{"formula": "scheelite-type ZrSiO4", "xc": "HSE06", "calculated widest gap near the Fermi level [eV]": 5.945, "calculated gap between filled and empty levels [eV]": 5.945, "expt.": "ZrSiO4 (I41/amd): band gap 7.1 eV (estimate from synchrotron-excited luminescence spectra)"}
{"formula": "(0001)-oriented trigonal SnO2 surface", "sg": "P3_221", "case": "8.3 Å film", "xc": "PBEsol", "ionization energy [eV]": 7.42, "expt.": "SnO2 (P42/mnm): ionisation energy 8.6 eV"}
{"formula": "YScGaN3", "sg": "P3m1", "case": "C substituting for N (next to 3 Ga and 3 Y), under -3% of biaxial strain in the (0001) plane, 1 in 12", "xc": "PBE", "lattice constant a [Å]": 3.170, "lattice constant c [Å]": 7.922, "mean distance from the doped site to its 6 nearest neighbours [Å]": 2.265, "change in volume per atom [%]": 0.490}
{"formula": "AuSe", "sg": "C2/m", "xc": "PET-OMAD-S (machine-learned potential)", "remark": "doubtful: it relaxed to a cell whose proportions differ from the given one's by over 8%", "formation energy [eV per atom]": -0.05, "expt.": "formation enthalpy -9.008 kJ/mol"}